- LiLa2ReO6 [P21/c]: SevenNet-l3i5 (machine-learned potential) V/N 12.9 Å^3/atom
- HfTa4C4 [#87]: PET-OMAD-S (machine-learned potential) V/N 12.3 Å^3/atom
- CuHg2AlSe4 [#82]: PBEsol V/N 24.8 Å^3/atom
- AgAuSn2Sb2 [#29]: PBEsol V/N 24.9 Å^3/atom
- cubic BaSnO3 [Pm-3m]: r2SCAN V/N 14.1 Å^3/atom; vs observed: volume = 13.87 Å³/atom (diffraction)
- SrMg2AuGa [I4mm]: PET-OMAD-S (machine-learned potential) V/N 23.4 Å^3/atom
- La10ZnAgPb6 [#162]: PBEsol V/N 30.8 Å^3/atom
- PdPtF8 [#44]: PBEsol V/N 12.8 Å^3/atom